Computed values

GGA-PBEsol run on MgSiAs2 (R-3m, no. 166), (0001) in-plane biaxial strain of +3% finished: lowest zone-center optical phonon frequency (negative if imaginary) = 113.3 cm-1
GGA-PBEsol run on anhydrite (CaSO4) (Cmcm), +1% biaxial strain in the (100) plane, other dimensions held (remark: without LO-TO splitting) finished: ω_max(Γ) = 1096 cm-1 [experiment: unstrained CaSO4 (Cmcm): highest zone-centre phonon 1160 cm⁻¹ (Raman)]
LDA run on Mg2CdSnO4 (Pm, no. 6), pressure: 4 GPa (remark: doubtful: the cells may differ in a second way, such as a distortion that only some of them made, so their differences needn't come from the stated change) finished: harmonic mean of the directional hole effective masses = 0.667 m_e
r²SCAN run on orthorhombic PtSi, (010)-plane biaxial strain: -2.25%, cell clamped out of plane finished: average nearest-neighbor distance = 2.400 Å, d_min(Pt–first shell) = 2.400 Å, maximum distance from Pt to its first-shell neighbors = 2.872 Å
HSE06@PBE run on Sb2Te3 (Pnma, no. 62) finished: calculated min. direct gap = 0.778 eV
MACE-MPA-0 (machine-learned potential) run on Cu2Mn2AsSb (P4mm) (remark: not the ground state) finished: K0 = 55 GPa
PET-OMat-S (machine-learned potential) run on LaSi6 (Cmcm) (remark: without LO-TO splitting) finished: ω_max(Γ) = 419 cm-1
LDA run on SnBiSbTe4 (R3m, no. 160) finished: DOS near EF (about ±0.2 eV) = 0.231 states/eV per atom